Computed values

At the rVV10 level, CsCl-type YMg shows a V/N of 27 A^3/atom. Measurements on YMg (Pm-3m) find a volume of 27.65 Å³/atom (diffraction). At the RPBE level, Cr5Ge3 [I4/mcm] (remark: in its own antiferromagnetic order) shows a magnetic moment of 0.0 Bohr magnetons per atom. According to r²SCAN+D3, NaSi$_3$BO$_8$ [P$\bar{1}$] has a lattice constant a of 6.797 angstrom, a cell parameter along the b axis of 7.154 angstrom, a c-axis lattice parameter of 7.410 angstrom, an α of 115.68 degrees, an angle β between lattice vectors a and c of 100.58 degrees and a γ of 106.96 degrees. In experiments on NaSi3BO8 (P-1), a = 7.839, b = 12.373, c = 6.807 Å (triclinic feldspar, B ordered in T1o, single crystal, 300 K, C-1 setting, single-crystal X-ray diffraction, on the paper's own axes). At the PBE+D3 level, Ruddlesden-Popper distrontium titanate [I4/mmm] shows a top Γ-point phonon frequency ν$_{max}$ with the long-range dipole-dipole (LO-TO) correction of 718 cm⁻¹. According to PBE+D3, LiF (lithium fluoride) has a v$_L$ of 7.40 km s⁻¹, a transverse sound velocity of 4.50 km s⁻¹ and a θ$_{Debye}$ of 738 K. Measurements on it find a longitudinal speed of sound of 7.203 km/s (rock salt, 297 K, adiabatic, Hill average from single-crystal constants, resonance), a transverse speed of sound of 4.31 km/s and a Debye temperature of 735 K (cubic). At the rev-vdW-DF2 level, L12 ThRh$_3$ shows a lattice constant a of 4.106 angstrom. Experiment gives it a = 4.139 Å (diffraction). At the DFT (r2SCAN) level, Ta2NiS5 [Cmcm] shows a V/N of 21 A^3/atom. According to PBE+D3, AgTaO3 [R3c] has a heat of formation of -2.0 eV per atom. At the r²SCAN0 level, the sodium zinc tin sulfide Na$_2$ZnSn$_2$S$_6$ [Fdd2] shows a heat of formation of -0.9 eV per atom. At the MS2 level, Pb4FeSb6S14 [P21/c] shows a heat of formation of -0.4 eV per atom. At the r²SCANh level, calcite-type iron(III) borate shows a heat of formation of -2.2 eV per atom. According to vdW-DF3-opt2, marcasite-type ruthenium diarsenide has a calculated smallest valence-to-conduction band separation at the same k-point of 0.78 eV. At the rev-vdW-DF2 level, inverse spinel magnesium ferrite [Imma] shows a V/N of 10 A^3/atom. In the lab, MgFe2O4 (P4122) shows a volume of 9.98 Å³/atom (diffraction). According to HSE06+D3, Ca2AlTaO6 [P21/c] has a heat of formation of -3.3 eV per atom. According to optB88-vdW, hexagonal lanthanum oxysulphide has a V/N of 20 A^3/atom. Measurements on it find a volume of 19.70 Å³/atom (diffraction). According to r²SCAN-L, KI [Fm-3m] has a heat of formation of -1.6 eV per atom. Experiment gives KI (Fm-3m) a formation enthalpy of -78.3 kcal/mol (NaCl type, 298 K). According to rVV10, cubic scandium(III) fluoride has a rigidity modulus μ of the isotropic aggregate of 41.5 GPa, a Young's modulus of a randomly oriented polycrystal of 108 GPa, a ν (polycrystalline) of 0.305, an elastic modulus C$_{11}$ of 242 GPa, an elastic modulus C$_{12}$ of 17.6 GPa and an elastic modulus C$_{13}$ of 17.6 GPa. At the DFT (PBE) level, CsGdCdSe3 [Cmcm] shows a lattice constant a of 4.348 angstrom, a cell parameter along the b axis of 16.348 angstrom and a c-axis lattice parameter of 11.286 angstrom. Experiment gives it a = 4.278, b = 15.832, c = 11.155 Å (153 K, diffraction, on the paper's own axes). According to revPBE, zincochromite (zinc chromite) has a V/N of 11 A^3/atom. Measurements on ZnCr2O4 (Fd-3m) find a volume of 10.32 Å³/atom (298 K, diffraction). According to optB86b-vdW, brownmillerite Sr$_2$Co$_2$O$_5$ [Ima2] has a lattice constant a of 16.216 angstrom, a cell parameter along the b axis of 5.388 angstrom and a c-axis lattice parameter of 5.320 angstrom. When it is measured, a = 15.778, b = 5.574, c = 5.47 Å (diffraction, on the paper's own axes). At the vdW-DF-cx level, Na$_2$Ti$_2$Sb$_2$O [I4/mmm] shows a V/N of 20 A^3/atom. When Na2Ti2Sb2O (I4/mmm) is measured, the volume is 20.40 Å³/atom (diffraction). At the vdW-DF2 level, defect chalcopyrite zinc gallium sulfide [I$\bar{4}$] shows a lattice constant a of 5.477 angstrom and a c-axis lattice parameter of 10.728 angstrom. Measurements on it find a = 5.274, c = 10.44 Å (thiogallate). According to r²SCAN0, hexagonal niobium disilicide has a magnetic moment of 0.0 Bohr magnetons per atom. According to r²SCANh, RbBO$_2$ (rubidium metaborate) [R$\bar{3}$c] has a lattice constant a of 13.159 angstrom and a c-axis lattice parameter of 7.725 angstrom. Experimentally, RbBO2 (R-3c) has a = 13.157, c = 7.743 Å (293 K, diffraction). At the PBE+D3 level, zinc-blende AlAs [F-43m] shows a top Γ-point phonon frequency ν$_{max}$ with the long-range dipole-dipole (LO-TO) correction of 394 cm⁻¹ and a longitudinal optical phonon frequency at the Γ point of 394 cm⁻¹. In the lab, AlAs (F-43m) shows a zone-centre LO phonon of 404 cm⁻¹ (298 K, approximate value, Raman scattering). At the HSE06+D3 level, rock-salt lead monosulfide shows a lattice constant a of 5.871 angstrom. In experiments on it, a = 5.936 Å (cubic, 299 K). At the r²SCAN+rVV10, Reuss's bound at 300 K level, rock-salt europium monoselenide [Fm$\bar{3}$m] shows a compression modulus of 47 GPa. As measured, EuSe (Fm-3m) has a bulk modulus of 53 GPa (cubic). According to LAK, the Ni-Mn-In compound Ni$_2$MnIn [Fm$\bar{3}$m] has a magnetic moment of 1.4 Bohr magnetons per atom. In the lab, it shows a saturation moment per atom of 1.11 μB (L2_1). At the rVV10 level, filled skutterudite CeRu4Sb12 shows a μ$_{spin}$(Ce) of 0.00 μ_B. According to DFT (PBEsol), orthorhombic Sb2Se3 [Pnma] has a lattice constant a of 11.814 angstrom, a cell parameter along the b axis of 3.980 angstrom and a c-axis lattice parameter of 11.329 angstrom. When Sb2Se3 (Pnma) is measured, a = 11.68 Å (300 K, on the paper's own axes). At the DFT (PBE) level, Tl$_3$PS$_4$ (thallium tetrathiophosphate) [Pnma] shows a heat of formation of -0.4 eV per atom. According to vdW-DF-cx, Au (gold) has a V/N of 17 A^3/atom. Experiment gives it a volume of 16.96 Å³/atom (diffraction).